First-principles data

- rutile-type zirconium(IV) oxide: DFT (PBEsol) (remark: without LO-TO splitting) ω_max(Γ) 768 cm-1 [lab value: ZrO2 (monoclinic, P21/c): highest zone-centre phonon 753 cm⁻¹ (powder, Raman spectroscopy)]
- SnSi4C5 [P3m1]: DFT (r2SCAN) (remark: without LO-TO splitting) ω_max(Γ) 935 cm-1
- half-Heusler HfCoBi: MACE-MPA-0 (machine-learned potential) (remark: without LO-TO splitting) ω_max(Γ) 219 cm-1
- LaAgO2 [R-3m], +2% uniaxial strain along [0001], other dimensions held: PET-OMAD-S (machine-learned potential) (remark: without LO-TO splitting) ω_max(Γ) 536 cm-1